First-principles data

Formula  Space group  Case  Functional  Remark  Atomic volume [A^3/atom]  observed
PbSiGe2  P-4m2  ε_biax = -0.5% in the (001) plane  DFT (r2SCAN)  -  25.8  -
KNi2Se2  I4/mmm  ε_biax = -1% in the (001) plane  PET-MAD-S 1.6 (machine-learned potential)  -  19.9  unstrained KNi2Se2 (I4/mmm): volume 20.49 Å³/atom (diffraction)
Zr4Al2CO  P-31m  -  DFT-PBEsol  -  16.3  -
In2S3  R-3c  -  MACE-MPA-0 (machine-learned potential)  -  22.6  volume 21.83 Å³/atom (diffraction)
Sr2HfZrO6  Amm2  -  SevenNet-0 (machine-learned potential)  -  14.5  -
K2Sn2Se5  C2/c  -  DFT (LDA)  -  28.2  -
indium monoantimonide-IV  Cmcm  -0.8% [001] uniaxial strain  MACE-MPA-0 (machine-learned potential)  doubtful: it relaxed to a cell whose proportions differ from the given one's by over 8%  29.2  unstrained InSb (F-43m): volume 33.98 Å³/atom (diffraction)
V2S5 (vanadium(V) sulfide)  I4/mmm  at 1.5 gigapascals  DFT (LDA)  -  27.1  -
monoclinic HfO2  P21/c  -  DFT-PBEsol  -  11.3  volume 11.53 Å³/atom (diffraction)
Co2Ni2PbGe  P3m1  -  DFT-PBEsol  -  13.0  -
InBNP  P3m1  -  MACE-MPA-0 (machine-learned potential)  -  14.2  -
InGaS2  P-6m2  -  PBE+D4  -  23.5  -
fcc strontium  -  -  PET-OMat-S (machine-learned potential)  -  54.9  volume 56.32 Å³/atom (diffraction)
TiSi3C4  P3m1  at 1.5 gigapascals  DFT-PBEsol  -  10.8  -
K2OsCl5Br  I4mm  +3% biaxial strain in the (001) plane  SevenNet-l3i5 (machine-learned potential)  -  29.4  -
BaPbSn2O6  Pmm2  -  CHGNet 0.3.0 (machine-learned potential)  -  14.5  -
MnP-type nickel monosilicide  -  ε_biax = +0.8% in the (001) plane  CHGNet 0.3.0 (machine-learned potential)  -  12.2  unstrained NiSi (Pnma): volume 12.09 Å³/atom (diffraction)
Au (gold)  -  -  LAK  -  19.3  volume 16.96 Å³/atom (diffraction)
Cr2Tl  I4/mmm  -3% biaxial strain in the (001) plane  DFT-PBE  -  15.2  -
HfTiN2  C2/m  R-3m ordering  SevenNet-0 (machine-learned potential)  -  10.7  -
CsCaIBr2  P4/mmm  -  PET-OMAD-S (machine-learned potential)  -  38.8  -
NiAg  Cmmm  -  DFT-PBE  -  14.5  -
AlBNP  P3m1  -  rSCAN  -  11.4  -
NbVN2  P-6m2  -  DFT (r2SCAN)  -  9.8  -
ZrTi2N3  P2/m  -2.4% [010] uniaxial strain  DFT-PBEsol  -  10.1  -
α-quartz silicon(IV) oxide  -  -  DFT-PBEsol  -  12.9  volume 12.58 Å³/atom (diffraction)
CaAl2HfO6  R32  at 12 gigapascals  DFT-PBEsol  -  9.3  -
NbC (columbium carbide)  P6_3/mmc  -  DFT-PBEsol  -  11.2  NbC (Fm-3m): volume 11.16 Å³/atom (diffraction)
Ga2Al2GeO8  C2/m  -  DFT-PBEsol  -  10.3  -
NiCu4  C2/m  ε_biax = +1.5% in the (001) plane  WC  -  11.1  -
Au3Sn  P-6m2  -  DFT (LDA)  -  18.5  -
perovskite sodium trifluorozincate  -  ε_biax = +3% in the (001) plane  CHGNet 0.3.0 (machine-learned potential)  -  12.6  unstrained NaZnF3 (Pnma): volume 11.72 Å³/atom (293 K, diffraction)